Simulation summary

Q: What does r2SCAN shifted to the HSE06 gap with spin–orbit coupling give for Rb2CeTe3 (C2/m)?
A: The refractive index at 589 nm (along a) is 2.48, the refractive index at 589 nm (along b) is 2.48 and the refractive index at 589 nm (perpendicular to the ab plane) is 2.52.

Task: estimate the r2SCAN shifted to the HSE06 gap result for BiCuF5 (C2/c).
Answer: refractive index at 589 nm (along b) 1.57, refractive index at 589 nm (along c) 1.63 and refractive index at 589 nm (perpendicular to the bc plane) 1.70

Q: What does r2SCAN+U shifted to the HSE06 gap give for Cr2SiO4 (Fddd)?
A: The refractive index at 589 nm (along a) is 1.90, the refractive index at 589 nm (along b) is 2.01 and the refractive index at 589 nm (along c) is 1.92.

Task: estimate the r2SCAN+rVV10 shifted to the HSE06 gap result for C11H17NO9Zn (P1).
Answer: refractive index at 589 nm (at 30° from a) 1.52, refractive index at 589 nm (nearly perpendicular to the ab plane) 1.75 and refractive index at 589 nm (at 48° from b) 1.78

Q: What does r2SCAN+rVV10 shifted to the HSE06 gap give for Tl2GeCl4 (I4/mmm)?
A: The refractive index at 589 nm (across c) is 2.80 and the refractive index at 589 nm (along c) is 2.36.

Task: estimate the r2SCAN shifted to the HSE06 gap result for Na5Tb4Si4O16F (I-4).
Answer: refractive index at 589 nm (across c) 1.72 and refractive index at 589 nm (along c) 1.71

Q: What does r2SCAN+rVV10 shifted to the HSE06 gap give for 3R-WS2?
A: The refractive index at 589 nm (across c) is 4.24 and the refractive index at 589 nm (along c) is 2.98.
As measured, WS2 (P63/mmc) has a refractive index of 3.75 (at 1550 nm, in the basal plane, spectroscopic ellipsometry). As measured, WS2 (layered, uniaxial, P63/mmc) has a refractive index of 2.44 (at 1550 nm, along c, spectroscopic ellipsometry).

Task: estimate the r2SCAN shifted to the HSE06 gap result for Sr6CdZr(BO3)6 (R-3).
Answer: refractive index at 589 nm (across c) 1.75 and refractive index at 589 nm (along c) 1.77

Task: estimate the r2SCAN+rVV10 shifted to the HSE06 gap result for GaRhO3 (Cmc21).
Answer: refractive index at 589 nm (along a) 2.54, refractive index at 589 nm (along b) 2.35 and refractive index at 589 nm (along c) 2.50

Task: estimate the r2SCAN+rVV10 shifted to the HSE06 gap result for BaMgSbH (P3m1).
Answer: refractive index at 589 nm (across c) 3.30 and refractive index at 589 nm (along c) 3.08

Task: estimate the r2SCAN+rVV10 shifted to the HSE06 gap result for C20H13N3OS (P-1).
Answer: refractive index at 589 nm (at 42° from a) 1.63, refractive index at 589 nm (at 46° from c) 2.18 and refractive index at 589 nm (at 27° from b) 3.82

Task: estimate the r2SCAN+rVV10 shifted to the HSE06 gap result for C24H28B2N16O2Sr (P-1).
Answer: refractive index at 589 nm (at 25° from a) 1.67, refractive index at 589 nm (at 65° from a) 1.68 and refractive index at 589 nm (at 35° from c) 1.72

Task: estimate the r2SCAN+rVV10 shifted to the HSE06 gap result for C10H7N5O2 (Cc).
Answer: refractive index at 589 nm (at 24° from a) 1.58, refractive index at 589 nm (at 27° from c) 2.17 and refractive index at 589 nm (along b) 2.26

Task: estimate the r2SCAN+rVV10 shifted to the HSE06 gap result for Tl3PaS4 (Cmmm).
Answer: refractive index at 589 nm (along a) 3.03, refractive index at 589 nm (along b) 3.29 and refractive index at 589 nm (along c) 3.04

Q: What does r2SCAN+U shifted to the HSE06 gap give for AuCrO4 (P21/m)?
A: The refractive index at 589 nm (along b) is 0.29, the refractive index at 589 nm (at 45° from a) is 2.58 and the refractive index at 589 nm (at 26° from c) is 3.29.

Task: estimate the r2SCAN shifted to the HSE06 gap result for Ag3CuS2 (I41/a).
Answer: refractive index at 589 nm (across c) 3.39 and refractive index at 589 nm (along c) 3.18